Computed values

Formula & Symmetry & System & Functional & Remark & Calculated smallest direct gap [eV] & measured \\
\hline
BaTlSb & P63mc & (10-10) surface, 16.7 Å film & PBEsol & - & 0.571 & - \\
ordered Si0.5Sn0.5 & P-3m1 & (10-10) face, hydrogen-terminated film, 11.0 Å thick & r2SCAN & - & 0.981 & - \\
FeAsTe & P21/c & (010) surface, 12.1 Å film & HSE06 & - & 1.510 & - \\
Cd2 Hg1 Se1 Te2 & Cmc2_1 & (010) face, t_film = 7.8 Å & HSE12 & - & 2.154 & - \\
As2 Ba1 Ca1 Zn1 & Cmc2_1 & (110) face, t_film = 12.5 Å & HSE06 & - & 1.444 & - \\
ordered Mg0.2Cd0.8O & I-4 & (100) face, t_film = 11.8 Å & HSE06 & - & 0.950 & - \\
Ba1 S3 Sn1 & Pnma & (001) face, t_film = 21.8 Å & HSE06 & - & 1.913 & - \\
Bi2Si2O7 & C2/m & (110) surface, 11.1 Å film & r2SCAN & - & 3.272 & - \\
Ir1 P1 Te1 & P2_1/c & (001) face, t_film = 12.1 Å & PBEsol & doubtful: the gap is so narrow that the bands may be crossed or inverted & 0.193 & - \\
ordered GaTe0.375Se0.625 & Cm & ultrathin sheet, 2L & HSE06+D3 & - & 2.024 & - \\
Ag2CdGeSe3Te & Cm & (010) surface, 8.4 Å film & PBEsol & - & 1.121 & - \\
ordered MoS0.5Se0.5Te & C2/m & ultrathin sheet, 2L & GW (G0W0 from r2SCAN) & - & 1.854 & - \\
Ag1 Cu1 In2 S4 & I-42m & (100) face, t_film = 5.6 Å & HSE06 & - & 2.565 & - \\
paratellurite (TeO2) & - & (101) face, t_film = 8.1 Å & LDA & - & 2.298 & bulk TeO2 (alpha-TeO2 (paratellurite), P41212): smallest direct gap = 3.79 eV (powder, diffuse reflectance spectroscopy) \\
NaIrS2 & P-3m1 & (10-10) surface, 6.3 Å film & HSEsol & - & 1.031 & - \\
ZrTiO4 & I41md & - & HSEsol & - & 4.111 & ZrTiO4 (alloy, Pbcn): band gap = 3.65 eV (diffuse reflectance at room temperature) \\